First-principles data

* Sr2WTiO6 in C2/m, -0.8% uniaxial strain along [100]: r²SCAN atomic volume 12.3 Å³/atom
* Ta2WMo5 in I4/mmm: HSE atomic volume 16.0 Å³/atom
* Hg2Y3 in P4/mmm, at 6 GPa: OFR2 atomic volume 24.3 Å³/atom
* Mg2ZrTiPd4Bi4 in I-4: GGA-PBEsol atomic volume 21.8 Å³/atom
* SO3 in P21/c: r2SCAN+D3(BJ) atomic volume 12.6 Å³/atom [experiment: volume 13.78 Å³/atom (diffraction)]
* B11 TiAu in P4/nmm: CHGNet 0.3.0 (machine-learned potential) (remark: doubtful: it relaxed to a cell whose proportions differ from the given one's by over 8%) atomic volume 17.3 Å³/atom [experiment: TiAu (Pm-3m): volume 17.23 Å³/atom (diffraction)]
* C4H12Si in Pnma: HSE06+D3 atomic volume 9.3 Å³/atom
* W3TaSi8 in Cmmm: r²SCAN atomic volume 13.7 Å³/atom
* AgPd2Zn in P4/mmm, started as Cmmm: HSE atomic volume 15.3 Å³/atom
* RhNi3 in Pmmn: GGA-PBEsol atomic volume 11.3 Å³/atom
* Fe3Ni2 in P4/mmm, +1.6% uniaxial strain along [100]: EAM (force field) atomic volume 10.6 Å³/atom
* NaB6C in Amm2, +1% biaxial strain in the (001) plane: HSE atomic volume 8.1 Å³/atom
* TiRu4Al3 in Cmmm: r²SCAN atomic volume 13.6 Å³/atom
* SrBiFeNbO6 in R3, -0.75% biaxial strain in the (0001) plane: r²SCAN atomic volume 13.1 Å³/atom
* C6H4ClNO2 in P-1, at 4.5 GPa: r2SCAN+D3(BJ) atomic volume 9.0 Å³/atom [experiment: C6H4ClNO2 (P-1) at ambient pressure: volume 11.04 Å³/atom (90 K, diffraction)]
* CrRu in Pm-3m: r²SCAN atomic volume 13.4 Å³/atom